crystal; space group; system; functional; remark; result; observed
tetragonal Al2 Ge2 Sr1; I4/mmm; -; DFT-r2SCAN; -; "density 4.26 g/cm³; cohesive energy 3.76 eV/atom; states at Fermi level 0.119 per eV per atom"; -
langasite-type strontium gallium germanate; -; (10-11) surface plane; DFT-PBEsol; -; surface energy 1.0 J/m2; -
BaRuSi; P4/nmm; -; DFT-r2SCAN; -; "density 4.94 g/cm³; cohesive energy 4.96 eV/atom; states at Fermi level 0.493 per eV per atom"; -
CaF2-type PtGa2; -; -; DFT-r2SCAN; -; energy of formation -0.6 eV/atom; -
Ga2GeAs2; R3m; -; DFT-r2SCAN; -; energy of formation -0.3 eV/atom; -
MnNi2CdSb2; I-42d; -; DFT-r2SCAN; -; energy of formation -0.2 eV/atom; -
Pb7GdTh8SeCl47; P1; -; r2SCAN+rVV10; the magnetic order is undecided; net moment 0.1 μB/atom; -
rhombohedral Al1 As1 Be2 Ga1 Sb1 Te2; R3m; -; G0W0@r2SCAN (with r2SCAN's spin-orbit coupling added); -; "calculated least direct gap by G0W0 with spin-orbit coupling 1.58 eV; calculated excess of the least direct gap over the band gap by G0W0 with spin-orbit coupling 0.21 eV"; -
tetragonal Ge1 O1 Sc1; P4/nmm; -; DFT-r2SCAN; -; net moment 0.0 μB/atom; -
orthorhombic Co1 Mn2 Sn3; Cmmm; -; DFT-r2SCAN; -; energy of formation 0.0 eV/atom; -
monoclinic Bi3 S2 Se2; C2/m; -; r2SCAN+rVV10; -; "shear modulus 8 GPa; Young's modulus 22 GPa"; -
X1-LSO; -; -; DFT-HSE06; -; calculated band gap 6.3 eV; Lu2SiO5 (C2/c): optical gap 6.6 eV (8 K)